First-principles data

Calculations on tetragonal CuFPSn in #123 with r2SCAN meta-GGA yield a DOS within ~0.2 eV of EF of 0.127 states/eV per atom, an isotropic shear modulus μ (Hill approximation) of 42.09 GPa, a polycrystalline Young's modulus (Hill) of 107.3 GPa, a single-crystal elastic constant C11 of 112.1 GPa, a single-crystal elastic constant C12 of 37.89 GPa and a single-crystal elastic constant C13 of 40.11 GPa.

Calculations on a 2D slab of As₂Te₃ with r2SCAN meta-GGA yield an a-axis length of 4.019 angstrom, a lattice constant b of 10.29 angstrom, an average distance from each atom to its closest neighbor of 2.696 angstrom, a thickness t measured between outermost atomic centres of 6.123 angstrom, a shortest As–X distance (X in the first shell) of 2.620 angstrom and a d_max from As to its first coordination shell of 2.987 angstrom.

Calculations on tetragonal FeO₆Sr₂Ti in #123 with DFT (PBE) (remark: doubtful) yield a magnetic moment of 0.28 μ_B/atom.

With DFT (PBE), we obtain for orthorhombic Co₂Ge₈Ni₁₅Sm₅ in #38 an a-axis length of 4.048 angstrom, a lattice constant b of 25.12 angstrom and a unit-cell edge length c of 8.945 angstrom.

Calculations on orthorhombic Ca₂HfO₄ in #55 with HSE06@PBE yield a computed energy gap of 5.65 eV.

Calculations on tetragonal CdPb₃S₂Te₂ in #123 with PET-MAD-S 1.6 (machine-learned potential) yield a formation enthalpy of -0.51 eV per atom.

Calculations on monoclinic C₂HfTa in #10 (+3.6% uniaxial deformation along [100]) with DFT (PBE) yield a computed energy gap of 0.00 eV.

Calculations on CaZrO2Se in P4/mmm with GW (G0W0 from LDA) yield a computed energy gap of 3.15 eV.

Calculations on tetragonal Ge₂O₆TiZr in #123 with r2SCAN meta-GGA yield a CBM effective mass of 0.30 m_0.

With PW91, we obtain for AlBN2 in P3m1 (+1.5% biaxial strain in the (0001) plane) a computed minimum direct band gap of 4.800 eV.

With PET-OMat-S (machine-learned potential), we obtain for tetragonal Cu₂OSe in #115 ((001)-plane biaxial strain: +1.6%, cell clamped out of plane) a strain-induced change in total energy of 4.187 meV per atom and an average in-plane normal stress (+ tensile, − compressive) of 2.655 GPa.

With rVV10, we obtain for rhombohedral CHfSiSn in #160 an average volume per atom of 17.9 A^3/atom.

Calculations on MoCoSi4 in R-3m with PET-OMat-S (machine-learned potential) yield a bulk elastic modulus of 162 GPa.

When ZnO (P63mc) is measured, the volume is 11.90 Å³/atom (293 K, diffraction). With PET-OMat-S (machine-learned potential), we obtain for ZnO in P42/mnm an average volume per atom of 13.0 A^3/atom.

With DFT (PBE), we obtain for rhombohedral CdCrSe₂ in #160 (+2% uniaxial deformation along [11-20]) a magnetic moment of 1.00 μ_B/atom.

With HSE06@PBE, we obtain for monoclinic Se₇TeW₄ in #8 (remark: doubtful: the k-points may have missed a band edge, or a crossing of bands) a computed energy gap of 1.24 eV.